Within LDA, titanium (space group Fm-3m) is found to have an elastic tensor component C44 of 55.66 GPa, a Poisson's ratio (Voigt–Reuss–Hill average) of 0.368, a longitudinal sound speed in the polycrystalline material of 5.873 km/s, an isotropic aggregate VS of 2.682 km/s and a Debye temperature from elastic wave velocities of 356.9 K. Measurements on Ti (P63/mmc) find a longitudinal speed of sound of 6070 m/s (298 K), a transverse speed of sound of 3.125 km/s (polycrystal, 295 K) and a Debye temperature of 425 K (calorimetric, low-temperature specific heat). Measurements on Ti (hcp, P63/mmc) find a Poisson's ratio of 0.34.

Within r2SCAN+rVV10, β-H2NiO2 (starting from the P-3m1 structure) is found to have an elastic tensor component C44 of 41.09 GPa, a maximum atom-resolved spin moment of 1.686 Bohr magnetons and a Poisson's ratio (Voigt–Reuss–Hill average) of 0.246. Experimentally, it has an ordered moment of 2 μB (beta, brucite type, powder, for Ni, neutron diffraction).

Pb3Si7 (space group R3m) was studied in PET-MAD-S 1.6 (machine-learned potential), where its elastic tensor component C44 equals 28.65 GPa, its Poisson's ratio (Voigt–Reuss–Hill average) equals 0.282, its longitudinal sound speed in the polycrystalline material equals 4.475 km/s, its isotropic aggregate VS equals 2.465 km/s and its Debye temperature from elastic wave velocities equals 276.1 K.

MnPt3 (space group Pm-3m) (on the lattice of MnNi3) was studied in PBE, where its elastic tensor component C44 equals 359.6 GPa, its maximum atom-resolved spin moment equals 3.156 Bohr magnetons, its ħω_p (directional average) equals 7.780 eV, its ρ × λ (directional average) equals 5.547 10⁻¹⁶ Ω m², its Poisson's ratio (Voigt–Reuss–Hill average) equals 0.352 and its longitudinal sound speed in the polycrystalline material equals 6.958 km/s. In experiments on unstrained MnPt3 (phase not stated), the ordered moment is 3.6 μB (for Mn, 77 K, atomically ordered).

Within PET-OMat-S (machine-learned potential), Ti3W3Al2C4 (space group P3m1) is found to have an elastic tensor component C44 of 145.1 GPa.

Within PET-OMat-S (machine-learned potential), MgO (space group P42/mnm) is found to have an elastic tensor component C44 of 48.47 GPa and a Poisson's ratio (Voigt–Reuss–Hill average) of 0.332. As measured, MgO (rock salt, Fm-3m) has a Poisson's ratio of 0.182 (298 K, Hill average from single-crystal constants, ultrasonic pulse).

Within PET-OMat-S (machine-learned potential), Y2Au2MgSn (space group P3m1) is found to have an elastic tensor component C44 of 37.35 GPa, a Poisson's ratio (Voigt–Reuss–Hill average) of 0.347, a longitudinal sound speed in the polycrystalline material of 3.359 km/s, an isotropic aggregate VS of 1.624 km/s and a Debye temperature from elastic wave velocities of 188.6 K.

Within PET-OMat-S+D3(BJ) (machine-learned potential), SnGeSSe3 (space group P3m1) is found to have an elastic tensor component C44 of 9.05 GPa and a Poisson's ratio (Voigt–Reuss–Hill average) of 0.301.

Within MACE-MPA-0 (machine-learned potential), InAl2N3 (space group P3m1) is found to have an elastic tensor component C44 of 71.18 GPa, a Poisson's ratio (Voigt–Reuss–Hill average) of 0.289, a Vickers hardness (empirical model) of 13.14 GPa, a longitudinal sound speed in the polycrystalline material of 7.837 km/s, an isotropic aggregate VS of 4.271 km/s and a Debye temperature from elastic wave velocities of 615.6 K.

Cd3SSeTe (space group P3m1) was studied in Stillinger-Weber (force field), where its elastic tensor component C44 equals 26.49 GPa, its Poisson's ratio (Voigt–Reuss–Hill average) equals 0.268, its longitudinal sound speed in the polycrystalline material equals 3.948 km/s, its isotropic aggregate VS equals 2.223 km/s and its Debye temperature from elastic wave velocities equals 240.7 K.

magnesium germanium nitride (space group P3m1) was studied in PET-OMAD-S (machine-learned potential), where its elastic tensor component C44 equals 48.57 GPa.

Within PBEsol, Cu2CdPb (space group Fm-3m) is found to have an elastic tensor component C44 of 0.51 GPa, a Poisson's ratio (Voigt–Reuss–Hill average) of 0.495, a longitudinal sound speed in the polycrystalline material of 2.800 km/s, an isotropic aggregate VS of 0.264 km/s and a Debye temperature from elastic wave velocities of 34.51 K.

Within SevenNet-0 (machine-learned potential), BaPbF2Br2 (space group R-3m) is found to have an elastic tensor component C44 of 5.36 GPa.

In3AlSb4 (space group P3m1) was studied in PBE (remark: doubtful), where its elastic tensor component C44 equals 16.87 GPa, its Poisson's ratio (Voigt–Reuss–Hill average) equals 0.287, its Vickers hardness (empirical model) equals 2.998 GPa, its longitudinal sound speed in the polycrystalline material equals 3.618 km/s, its isotropic aggregate VS equals 1.978 km/s and its Debye temperature from elastic wave velocities equals 200.5 K.

Within PET-OMAD-S (machine-learned potential), ordered Cd0.75Mg0.25S0.75Se0.25 (space group R3m) is found to have an elastic tensor component C44 of 13.85 GPa, a Poisson's ratio (Voigt–Reuss–Hill average) of 0.372, a longitudinal sound speed in the polycrystalline material of 4.177 km/s, an isotropic aggregate VS of 1.888 km/s and a Debye temperature from elastic wave velocities of 216.8 K.

ordered SnPbSe1.5Te0.5 (space group P4/mmm) was studied in PET-OMAD-S (machine-learned potential), where its elastic tensor component C44 equals 9.95 GPa, its Poisson's ratio (Voigt–Reuss–Hill average) equals 0.310, its longitudinal sound speed in the polycrystalline material equals 3.302 km/s, its isotropic aggregate VS equals 1.732 km/s and its Debye temperature from elastic wave velocities equals 188.1 K.

Within PET-MAD-S 1.6 (machine-learned potential), ordered In0.5Al0.5As0.5Sb0.5 (space group P3m1) is found to have an elastic tensor component C44 of 19.37 GPa, a Poisson's ratio (Voigt–Reuss–Hill average) of 0.295, a Vickers hardness (empirical model) of 3.822 GPa, a longitudinal sound speed in the polycrystalline material of 4.236 km/s, an isotropic aggregate VS of 2.282 km/s and a Debye temperature from elastic wave velocities of 247.1 K.

CsCl-type CdAg was studied in PBE, where its elastic tensor component C44 equals 46.15 GPa and its Poisson's ratio (Voigt–Reuss–Hill average) equals 0.395.

Within MACE-MPA-0 (machine-learned potential), ordered Mg0.25Cd0.25Zn0.5S (space group P3m1) is found to have an elastic tensor component C44 of 15.94 GPa, a Poisson's ratio (Voigt–Reuss–Hill average) of 0.342, a longitudinal sound speed in the polycrystalline material of 4.853 km/s, an isotropic aggregate VS of 2.376 km/s and a Debye temperature from elastic wave velocities of 281.8 K.

Within MACE-MPA-0 (machine-learned potential), Co2Ag3 (space group R-3m) is found to have an elastic tensor component C44 of 30.39 GPa, a Poisson's ratio (Voigt–Reuss–Hill average) of 0.345, a longitudinal sound speed in the polycrystalline material of 4.235 km/s, an isotropic aggregate VS of 2.062 km/s and a Debye temperature from elastic wave velocities of 277.7 K.

ordered CuIn0.5Al0.5O2 (space group P-3m1) was studied in MACE-MPA-0 (machine-learned potential), where its elastic tensor component C44 equals 23.83 GPa, its Poisson's ratio (Voigt–Reuss–Hill average) equals 0.352, its longitudinal sound speed in the polycrystalline material equals 5.763 km/s, its isotropic aggregate VS equals 2.755 km/s and its Debye temperature from elastic wave velocities equals 400.0 K.

Within PET-MAD-S 1.6 (machine-learned potential), HfTi4NbC6 (space group P3m1) is found to have an elastic tensor component C44 of 189.6 GPa, a Poisson's ratio (Voigt–Reuss–Hill average) of 0.206, a longitudinal sound speed in the polycrystalline material of 8.402 km/s, an isotropic aggregate VS of 5.112 km/s and a Debye temperature from elastic wave velocities of 761.2 K.

Within PBE+D4, wurtzite indium antimonide (initial structure: wurtzite) (remark: doubtful) is found to have an elastic tensor component C44 of 15.09 GPa, a Poisson's ratio (Voigt–Reuss–Hill average) of 0.312, a Vickers hardness (empirical model) of 2.722 GPa, a longitudinal sound speed in the polycrystalline material of 3.430 km/s, an isotropic aggregate VS of 1.791 km/s and a Debye temperature from elastic wave velocities of 182.5 K. In the lab, InSb (F-43m) shows a Poisson's ratio of 0.298 (isotropic average of measured elastic constants), a Knoop hardness of 2.16 GPa, a longitudinal speed of sound of 3.7 km/s, a transverse speed of sound of 1.91 km/s (293 K) and a Debye temperature of 202 K.

Within PET-OMat-S (machine-learned potential), SrVP2 (space group I4/mmm) is found to have an elastic tensor component C44 of 48.53 GPa.

Within PET-OMat-S (machine-learned potential), Ag4Se3 (space group R-3m) is found to have an elastic tensor component C44 of 13.78 GPa.

Within PET-OMAD-S (machine-learned potential), CaTl2Sn (space group P4/mmm) is found to have an elastic tensor component C44 of 18.95 GPa, a Poisson's ratio (Voigt–Reuss–Hill average) of 0.327, a longitudinal sound speed in the polycrystalline material of 2.644 km/s, an isotropic aggregate VS of 1.341 km/s and a Debye temperature from elastic wave velocities of 150.0 K.

Within MACE-MPA-0 (machine-learned potential), B6Sb (space group R-3m) is found to have an elastic tensor component C44 of 77.83 GPa, a Poisson's ratio (Voigt–Reuss–Hill average) of 0.286, a longitudinal sound speed in the polycrystalline material of 8.292 km/s, an isotropic aggregate VS of 4.539 km/s and a Debye temperature from elastic wave velocities of 686.0 K.

Within MACE-MPA-0 (machine-learned potential), Ti2IrCu (space group P4/mmm) is found to have an elastic tensor component C44 of 75.37 GPa and a Poisson's ratio (Voigt–Reuss–Hill average) of 0.409.

Within MACE-MPA-0 (machine-learned potential), Al5P3N2 (space group R3m) is found to have an elastic tensor component C44 of 38.27 GPa.

Li2AuAgSn2 (space group P-6m2) was studied in PET-OMAD-S (machine-learned potential), where its elastic tensor component C44 equals 8.71 GPa.

beta-molybdenum disilicide was studied in PET-OMat-S (machine-learned potential), where its elastic tensor component C44 equals 132.9 GPa.

Within PBEsol, PtCd2 (space group Fm-3m) is found to have an elastic tensor component C44 of 15.76 GPa.